Calculated properties

NaCuBr2 (space group R-3m, No. 166) by PBE => enthalpy of formation -0.88 eV per atom
Cs3Ag3Bi2 (space group R-3m, No. 166) by PBE => enthalpy of formation -0.28 eV per atom
CeBiThF4 (space group P63mc) by r2SCAN+U => volume 17.9 Å^3/atom
HfTiN2Cl2 (space group P2_1/m, No. 11) by DD-r2SCANH with spin-orbit coupling => computed band gap 2.87 eV
CdTe (space group I4/mmm) by PBE => enthalpy of formation -0.33 eV per atom [observed: CdTe (ZnS type, F-43m): formation enthalpy = -24.33 kcal/mol (298 K)]
LiYbSn (space group F-43m) by PBE => total magnetic moment per atom 0.00 μ_B/atom
LiAlTe2 (space group P3m1, No. 156) by HSE06 => computed minimum direct band gap 1.01 eV
CsMnI3 (space group P6_3/mmc, No. 194) by r2SCAN+U+rVV10 => volume 39.6 Å^3/atom [observed: volume = 40.42 Å³/atom (diffraction)]